Simulation summary

Formula & Symmetry & System & expt. & Method & Remark & Result \\
\hline
C$_{23}$H$_{12}$F$_3$NO$_6$S$_4$ & P$\bar{1}$ & at p = 2 GPa & C23H12F3NO6S4 (P-1) at ambient pressure: volume 12.19 Å³/atom (300 K, diffraction) & PET-OMat-S+D3(BJ) (machine-learned potential) & - & volume 10.0 Å³/atom \\
Au$_6$TiY$_2$ & P6/mmm & - & - & HSE06 & doubtful & density of states within about 0.2 eV of the Fermi level 0.546 states/eV per atom \\
Pt$_7$Co$_6$Fe & C2/m & (001) biaxial strain, ε = +3% & - & LDA & - & calculated band gap 0.00 eV \\
ordered W$_{0.5}$Mo$_{0.5}$ & Fd$\bar{3}$m & - & - & rev-vdW-DF2 & - & bulk modulus 289 GPa \\
ordered Mg$_{0.5}$Zn$_{0.5}$S & P3m1 & - & - & SCAN+rVV10 & - & electron effective mass 0.22 m_e \\
tetragonal BaTiO3 & P4mm & +1.2% uniaxial strain along [110] & - & PBEsol & doubtful & shortest distance from Ti to its first shell of neighbours 1.856 Å; longest distance from Ti to its first shell of neighbours 2.154 Å \\
ordered K$_{0.4}$Na$_{0.6}$Br & C2/m & - & - & SevenNet-l3i5+D3(BJ) (machine-learned potential) & without LO-TO splitting & highest zone-center phonon 204 cm-1 \\
Na2LiNiH6 & Fm-3m & - & - & v2-sregTM & - & density of states within about 0.2 eV of the Fermi level 0.255 states/eV per atom \\